Ta5Ge3 (I4/mcm) ((001) biaxial strain, ε = -0.75%) was studied in PBE, where its strain component in the direction normal to (001) equals 0.643 %. Within PBEsol, Al3GaZn6O12 (Cm) ((001) biaxial strain, ε = +2%) is found to have a directional harmonic mean hole mass ⟨1/m_h*⟩⁻¹ of 1.233 m0, an energy relative to the unstrained structure of 5.738 meV atom⁻¹ and an average in-plane stress (tensile positive) of 4.559 GPa. SnNiAg2 (Pmmn) was studied in SevenNet-0 (machine-learned potential), where its ΔE_f equals 0.03 eV/atom. Ru5Nb4Ti (P4/mmm) was studied in PBEsol, where its mean atomic volume equals 15.2 Å³ per atom. Within B3LYP, LiNaCl2 (P4/mmm) ((001) in-plane biaxial strain of -4.5%, no out-of-plane cell relaxation) is found to have a calculated minimum direct band gap of 7.613 eV. Al6P2As3Sb (Cm) (+1.6% uniaxial strain along [001]) was studied in PBE (remark: doubtful), where its electron effective mass m* equals 0.16 m0. tantalum monophosphide (I41md) (-2.4% axial strain along [100] at fixed cross-section) was studied in PBEsol, where its energy relative to the unstrained structure equals 11.01 meV atom⁻¹ and its applied uniaxial stress (σ > 0 for tension) equals -9.683 GPa. Zn2NCl (R3m) ((0001) biaxial strain, ε = -2%) was studied in r2SCAN+rVV10, where its calculated bandgap energy equals 0.19 eV. Measurements on unstrained Zn2NCl (Pna21) find a band gap of 3.21 eV. Within PBEsol, ScGe2TaO6 (Pmm2) is found to have a calculated minimum direct band gap of 2.191 eV. 15R-zinc(II) sulfide (R3m) was studied in PBEsol, where its density equals 4.205 g/cm^3, its mean NN distance equals 2.320 Å, its lattice parameter along the a axis equals 3.787 Å, its c equals 46.47 Å and its shortest interatomic distance involving Zn equals 2.319 Å. When ZnS (R3m) is measured, a = 3.82, c = 46.8 Å (15R, hexagonal axes). When ZnS (wurtzite, P63mc) is measured, the density is 4.102 g/cm³. Within r2SCAN+D3(BJ)-ATM, SnZrHf2O8 (R3m) (remark: doubtful: it includes the strain energy of another functional's geometry) is found to have a ΔE_f of -3.22 eV/atom. Within PBE, ZrHf3O8 (P-4m2) is found to have a mean atomic volume of 11.4 Å³ per atom. SnPbSr2F8 (P4mm) was studied in PBE+D3(BJ), where its density equals 5.524 g/cm^3, its mean NN distance equals 2.311 Å, its lattice parameter along the a axis equals 4.417 Å, its c equals 10.06 Å and its mean first-shell distance ⟨R⟩ for the Sr site equals 2.761 Å. Within HSE06@PBE, a free-standing 2D crystal of Bi3SbTe6 (in-plane strain: +1%, biaxial) is found to have an ionization potential (IP) of 5.48 eV. SnGe5N8 (Pm) ((001) in-plane biaxial strain of -3.6%, no out-of-plane cell relaxation) was studied in r2SCAN, where its energy relative to the unstrained structure equals 42.04 meV atom⁻¹ and its average in-plane stress (tensile positive) equals -14.25 GPa. Within PBEsol, Pb2SbF (P4/mmm) (using the Ba2SbF cell parameters) is found to have an elastic stiffness coefficient c13 of 1.80 GPa, an elastic stiffness coefficient c33 of 30.58 GPa, an elastic stiffness coefficient c44 of 11.69 GPa and a ν_H of 0.205.